compound & symmetry & case & functional & remark & result & measured \\
\hline
Ta$_{4}$VN$_{5}$ & P-6m2 & neutral O interstitial defect ($\mathrm{O_{i}}$), 40-atom cell, from the pure elements & DFT (PBEsol) & - & ΔE$_{f}$ 4.56 eV & - \\
Ta$_{5}$Mo$_{2}$ & - & (0001) thin film, about 13 Å thick ({111} on the underlying cubic axes) & DFT (PBEsol) & - & D(E) averaged from about 0.2 eV below to about 0.2 eV above E$_{F}$ 1.144 states/eV per atom & - \\
ordered Cd$_{0.5}$Hg$_{0.5}$S & Pna2$_{1}$ & (100) surface plane, 3.6 Å film & r2SCAN meta-GGA & - & surface energy γ 0.26 J/m^2 & - \\
V$_{2}$MoMn & - & (110) thin film, about 8 Å thick & HSE06 hybrid DFT & - & D(E) averaged from about 0.2 eV below to about 0.2 eV above E$_{F}$ 0.696 states/eV per atom & - \\
RuGeSi & P4/nmm & (100) surface plane, 10.2 Å film & HISS+SOC & doubtful & E$_{vac}$ − E$_{F}$ 5.00 eV & - \\
BaSrRhGe & R3m & neutral N interstitial defect ($\mathrm{N_{i}}$), 28-atom cell & r2SCAN meta-GGA & - & D(E) averaged from about 0.4 eV below to about 0.4 eV above E$_{F}$ 0.859 states/eV per atom & - \\
ScHfTaO$_{6}$ & P4$_{2}$nm & - & MACE-MPA-0 (machine-learned potential) & without LO-TO splitting & highest phonon wavenumber at q = 0 (without LO–TO splitting) 797 cm⁻¹ & - \\
L21 Co$_{2}$MnGa & - & (110) surface plane, 6.0 Å film & DFT (PBEsol) & - & E$_{vac}$ − E$_{F}$ 4.74 eV & - \\
Nb$_{2}$Rh$_{9}$Zn & P4/mmm & Nb-site Ti ($\mathrm{Ti_{Nb}}$), 25% Ti & HSE06 hybrid DFT & - & D(E) averaged from about 0.4 eV below to about 0.4 eV above E$_{F}$ 0.522 states/eV per atom & - \\
ScHfAg & Pnma & (001) surface plane, 18.1 Å film & HSE03 & - & computed band gap E$_{g}$ 0.00 eV & - \\
Sr$_{2}$NiH$_{5}$ & I4mm & (100) surface plane, 10.3 Å film & r²SCAN+rVV10 & - & surface energy γ 0.90 J/m^2 & - \\
La$_{3}$RhAg$_{2}$In$_{3}$ & P31m & In-site Sn ($\mathrm{Sn_{In}}$), 1 in 9 & HSE06 hybrid DFT & - & substitution energy E$_{sub}$ -0.51 eV & - \\
CoI2O6 & P21 & - & r²SCAN+rVV10 & - & magnetic moment per atom 0.33 Bohr magnetons per atom & - \\
Nb$_{2}$CuAl$_{3}$ & P6$_{3}$/mmc & - & PET-OMat-S (machine-learned potential) & - & mean atomic volume 15.3 Å³/atom & - \\
Fr$_{3}$As & P6$_{3}$/mmc & - & DFT (PBEsol) & - & E$_{f}$ -0.20 eV per atom & - \\
Sr2MgBi2 & Cmc21 & (110) surface, 18.8 Å film & r2SCAN meta-GGA & - & electron affinity χ 2.33 eV & - \\
CrSiTe3 & R-3 & Ge substituting for Si, 1 in 6 & DFT-LDA & doubtful: it includes the strain energy of another functional's geometry & substitution energy E$_{sub}$ 0.11 eV & - \\
IrGe & Pnma & - & DFT (PBEsol) & - & E$_{f}$ -0.33 eV per atom & formation enthalpy -66.21 kJ/mol (direct synthesis calorimetry) \\
Ir$_{3}$Si & I4/mcm & Si-site Pb ($\mathrm{Pb_{Si}}$), 1 in 8 & r2SCAN meta-GGA & - & substitution energy E$_{sub}$ 4.19 eV & - \\
K4ThO4 & C2/m & (010) surface, 5.6 Å film & DFT (PBEsol) & - & surface energy γ 0.70 J/m^2 & - \\
Mo2S3Te & Pmc21 & - & rVV10 & - & computed band gap E$_{g}$ 0.67 eV & - \\
LaAu2ZnGa2 & P-3m1 & - & DFT (PBEsol) & - & D(E) averaged from about 0.2 eV below to about 0.2 eV above E$_{F}$ 0.467 states/eV per atom & - \\
Hf$_{3}$RhS$_{6}$ & R-3 & - & r2SCAN meta-GGA & - & E$_{f}$ -1.56 eV per atom & - \\
Ta$_{2}$Nb & P-3m1 & (10-10) surface plane, 12.0 Å film & r2SCAN meta-GGA & - & D(E) averaged from about 0.2 eV below to about 0.2 eV above E$_{F}$ 1.432 states/eV per atom & - \\